Simulation summary

NaBaSnTaO6 (space group P4/nmm), (001) surface / r²SCAN (remark: may be polar) / E_surf 1.34 J m-2
RaBe13 (space group Fm-3c), face: (1 0 0) / r²SCAN / A({100})/A_total from the Wulff construction 79 %
Be2AlGeSiN5 (space group Cc) / HSEsol / volume 8.9 Å3/atom
NaSr15Ir8Ta8O48 (space group R3), neutral vacant O site / r²SCAN / change in total supercell magnetisation on introducing a vacancy 0.88 Bohr magnetons
CaMnTeO6(10-13) slab (space group P312) / r²SCAN+U (remark: may be polar) / E_surf 1.24 J m-2
Zr2N2Po (space group I4/mmm) / r²SCAN / shear modulus 43 GPa / E 114 GPa
RbNb2O4 (space group Amm2) / r²SCAN / volume 13.4 Å3/atom
LaNb3O9 (space group Pna21) / HSEsol / heat of formation -3.07 eV/atom
Ti2TaZnC2(0001) slab (space group P63/mmc) / r²SCAN / E_surf 1.71 J m-2
CsY2AsTe2 (space group P-3m1) / r²SCAN+rVV10 / heat of formation -1.69 eV/atom
LiLaCuAl (space group F-43m) / r²SCAN / shear modulus 23 GPa / E 62 GPa
Ti3Ge2Si2Se (space group I-4m2) / r²SCAN / shear modulus 88 GPa / E 213 GPa
Bi3SbS6 (space group Pm) / r²SCAN+rVV10 / volume 25.8 Å3/atom
RhVO4 (space group Cmcm) / r²SCAN+U / mass density 5.02 g/cm^3 / signed distance to the hull of all other phases (positive above) -25 meV per atom
Sc2AuAl3 (space group R-3m), spin-paired calculation / r²SCAN / volume 17.9 Å3/atom
Co4Ge3Sb6Se3(02-21) slab (space group R-3) / PET-MAD, on structures that it relaxed and DFT didn't (remark: on (02−21), with the saddle 0.31 eV below the gas) / H2 dissociation barrier starting from the gas-phase molecule, with energies and relaxed structures from a machine-learned interatomic potential 0.00 eV
Ba4SmSbS4 (space group I4/m) / r²SCAN+rVV10 (remark: 4f moments left out) / total magnetic moment per atom 0.00 μB/atom
ScWOs(001) slab (space group Imma) / r²SCAN / WF 3.82 eV
Mn2BiTe (space group P-6m2) / r²SCAN / highest magnetic moment on any atom 4.27 Bohr magnetons / μ_0M_s 0.00 T / absolute spin polarisation at the Fermi level 0.00 % / lowest energy among non-FM spin configurations, referenced to FM -14 meV per magnetic atom
ErPt (space group Pnma) / r²SCAN / heat of formation -1.44 eV/atom; vs measured: formation enthalpy = -237 kJ/mol (powder, direct synthesis calorimetry)
HfS3 (space group P21/m) / r²SCAN+rVV10 / shear modulus 28 GPa / E 70 GPa
corundum-type In2O3 (space group R-3c) / HSE06 / theoretical Eg 2.78 eV; vs measured: band gap = 3.0 eV (corundum type, approximate)
Ti2GeSe (space group Pmma) / r²SCAN+rVV10 / mass density 5.80 g/cm^3 / signed distance to the hull of all other phases (positive above) 125 meV per atom / cohesive energy 5.05 eV/atom / DOS(EF) 0.55 per eV per atom
Sc3Cu3Sb4 (space group I-43d) / the study of doping limits (r²SCAN, against HSE06's band edges) / p-type pinning energy relative to the VBM -0.49 eV / EC − EF at the n-type doping limit 0.03 eV
Zr3AuGa (space group Pmn21) / r²SCAN / mass density 8.82 g/cm^3 / signed distance to the hull of all other phases (positive above) 44 meV per atom / cohesive energy 5.19 eV/atom / DOS(EF) 1.03 per eV per atom
stillwellite-type BaBPO5 / HSE06 / theoretical lowest direct bandgap 7.62 eV
Pb3BiRhIr3O14 (space group R-3m) / r²SCAN / heat of formation -1.11 eV/atom
D024 HfPd3 (space group P63/mmc) / r²SCAN / mass density 13.10 g/cm^3 / signed distance to the hull of all other phases (positive above) -121 meV per atom / cohesive energy 5.55 eV/atom / DOS(EF) 0.15 per eV per atom
α-PtO2 (space group P-3m1) / r²SCAN+rVV10 / exfoliation energy 29.9 meV/Å^2
Sc4TeS5 (space group C2) / r²SCAN / ion-clamped dielectric constant (r²SCAN) 8.39
BaIn3Ta4O12 (space group R-3m) / r²SCAN / volume 15.0 Å3/atom
Ta2NbC3 (space group P63/mmc) / r²SCAN / heat of formation -0.67 eV/atom